Computed values

PBEsol gives AlGa3N4 [P-43m, cubic] a formation energy of -0.84 eV per atom. PBE predicts that cubic strontium difluoride [Fm-3m, cubic] (P = 3 GPa) (remark: without LO-TO splitting) has a highest phonon wavenumber at q = 0 (without LO–TO splitting) of 296 cm⁻¹. In experiments on SrF2 (fluorite, Fm-3m) at ambient pressure, the highest zone-centre phonon is 383 cm⁻¹ (300 K). PBEsol gives BaNi2P2 [I4/mmm, tetragonal] a c-axis resistivity scaling figure of merit (ρ0λ) of 18.69 10⁻¹⁶ Ω m². PBEsol gives NiAgCu2 [P4/mmm] an electron-phonon resistivity at 300 K of 3.2 micro-ohm cm. PET-MAD-S 1.6 (machine-learned potential) predicts that tetragonal rutile tin(IV) oxide (under biaxial strain of +2.25% in the (001) plane) has a volume per atom of 12.5 Å^3/atom. When unstrained SnO2 (P42/mnm) is measured, the volume is 11.92 Å³/atom (diffraction). PBEsol gives LiZnGe [P63mc, hexagonal] a density of 5.073 g/cc, an average nearest-neighbor distance of 2.575 Å, a lattice constant a of 4.240 Å, a lattice constant c of 6.094 Å and an average distance from the Zn site to its 7 nearest neighbors of 2.638 Å. PBEsol predicts that ScSe [Fm-3m] (on the lattice of ScS) (remark: doubtful) has an electron-phonon resistivity at 300 K of 20.2 micro-ohm cm. PBEsol gives B2 TiRu a Γ-point frequency of the computational cell's topmost phonon branch of 296.7 cm⁻¹, a polycrystalline Poisson's ratio ν (Hill average) of 0.288, a polycrystalline longitudinal sound velocity of 6.665 km s⁻¹, a vt (polycrystal) of 3.639 km s⁻¹ and a Debye characteristic temperature from elastic data of 500.0 K.